paraelectric LiNbO3 [#167], biaxial ε∥ = -1.5%, (0001) plane by DFT (PBEsol) -> calculated bandgap 2.57 eV [measured: unstrained LiNbO3 (R3c): band gap 4.0 eV (approximate value)]
A15 GeV3 [#223] by DFT (PBEsol) -> atomic volume 13.0 Å³/atom [measured: volume 13.61 Å³/atom (diffraction)]
CuGeSb2Te5 [#156], ε_[1-100] = -1.5%, uniaxial by rev-vdW-DF2 -> calculated bandgap 0.00 eV
C3Ge4Si7 [#44] by DFT (PBEsol) -> calculated bandgap 0.00 eV
GeBiScTe4, sheet by DFT (r2SCAN) -> calculated bandgap 1.03 eV
Al2HfMgO6 [#155] by HSEsol -> calculated bandgap 5.36 eV
KOs2S6 [#227] by DFT (r2SCAN) -> DOS near EF (about ±0.4 eV) 0.830 states/eV per atom
BaSrTi2O6 [P4/mmm], +2% uniaxial strain along [110], other dimensions held by MACE-MPA-0 (machine-learned potential) -> ΔE vs. the undeformed cell 4.339 meV/atom, stress along the uniaxial loading direction (positive for tension) 5.287 GPa
MoSn2 [#180] by PET-OMat-S (machine-learned potential) -> ΔEf 0.21 eV per atom
MoVTe4, sheet by DFT (PBEsol) -> DOS near EF (about ±0.2 eV) 0.669 states/eV per atom
BiSbSe3 [Cc], +2% biaxial strain in the (100) plane, other dimensions held by PET-OMAD-S (machine-learned potential) (remark: doubtful: it relaxed to a cell whose proportions differ from the given one's by over 8%) -> ΔE vs. the undeformed cell 4.885 meV/atom, mean in-plane stress σ∥ (positive = tensile) 1.282 GPa
rhombohedral BiFeO3, biaxial ε∥ = -3%, (0001) plane by SCAN (remark: not the ground state) -> magnetic moment 0.97 μB per atom [measured: BiFeO3 (perovskite): saturation moment per atom 0.01 μB (in a saturating field, 5 K, weak ferromagnetism of canted antiferromagnet, epitaxial film, SQUID magnetometry)]
CaHBr [P63/mmc] by SCAN -> calculated bandgap 3.83 eV
CsRbSn2Cl6 [P4/mmm] by PET-OMat-S (machine-learned potential) (remark: without LO-TO splitting) -> ω_max(Γ) 224 cm⁻¹
CrLuO3 [#62], P = 6 GPa by PBE0 (remark: not the ground state) -> calculated bandgap 5.04 eV
L10 MnPt, +1.5% [100]/[001] shear strain by DFT (PBE) -> nearest-neighbor distance averaged over all atoms 2.707 Å, d_min(Mn–first shell) 2.707 Å, longest Mn–neighbour distance in the first coordination sphere 2.795 Å